Simulation summary

## GeC3 (P-6m2)
r2SCAN+rVV10 results
calculated VBM–CBM gap: 0.00 eV

## CdZnW2O8 (P2), -0.8% biaxial strain in the (100) plane
DFT (PBE) results
calculated VBM–CBM gap: 2.91 eV

## rhombohedral Nb3Br8 (R-3m), +2% biaxial strain in the (0001) plane, other dimensions held
DFT (LDA) results
remark: doubtful: the gap is so narrow that the bands may be crossed or inverted
calculated VBM–CBM gap: 0.07 eV
experiment: unstrained Nb3Br8 (layer-dimerized low-temperature phase, R-3m): optical gap 0.37 eV (single crystal, FTIR transmission spectroscopy)

## orthorhombic ordered Si0.5Ge0.5 (Pmm2)
DFT (PBEsol) results
calculated VBM–CBM gap: 0.43 eV
experiment: Si0.5Ge0.5 (alloy, amorphous): optical gap 1.45 eV (film, hydrogenated a-Si,Ge:H, about 50 at.% Ge, glow discharge, Tauc plot)

## orthorhombic TaBiPb2O6 (Pmm2), at 1.5 GPa
HSE06@PBE results
calculated VBM–CBM gap: 2.37 eV

## monoclinic PbSnGe2Si16 (Pm), +4.5% biaxial strain in the (001) plane, other dimensions held
HSEsol results
remark: doubtful: the step to a band edge, which was taken from another method's bands, may not hold here
calculated VBM–CBM gap: 0.00 eV

## monoclinic ordered K1.5Na1.5Cu3As2 (Cm)
PBE+D3 results
calculated VBM–CBM gap: 0.73 eV

## NiInSn (Amm2)
DFT (PBEsol) results
calculated VBM–CBM gap: 0.00 eV

## tetragonal Nb2Zr2CN3 (I4/mmm), at 10 GPa
revTPSS results
calculated VBM–CBM gap: 0.00 eV

## triclinic Pb2BaAs2O8 (P1), +2% biaxial strain in the (010) plane
DFT (PBEsol) results
calculated VBM–CBM gap: 3.14 eV

## orthorhombic ordered Cd1.5Zn1.5CTe (Cmm2), +3.6% biaxial strain in the (001) plane
rSCAN results
calculated VBM–CBM gap: 0.00 eV

## rhombohedral ordered CsI0.5Br0.5 (R-3m)
GW (G0W0@PBE) results
calculated VBM–CBM gap: 6.15 eV

## nisbite (NiSb2), -1% biaxial strain in the (010) plane
DFT (LDA) results
calculated VBM–CBM gap: 0.00 eV

## rock-salt AgBr
GW (G0W0@PBE) results
calculated VBM–CBM gap: 1.75 eV
experiment: band gap 2.7 eV (rock-salt)

## monoclinic ordered In0.75Ga0.25As0.25Sb0.75 (Cm)
DFT (PBEsol) results
calculated VBM–CBM gap: 0.00 eV

## orthorhombic Ni8PtCoFe2 (Amm2), -1.2% uniaxial strain along [001]
DFT (PBEsol) results
calculated VBM–CBM gap: 0.00 eV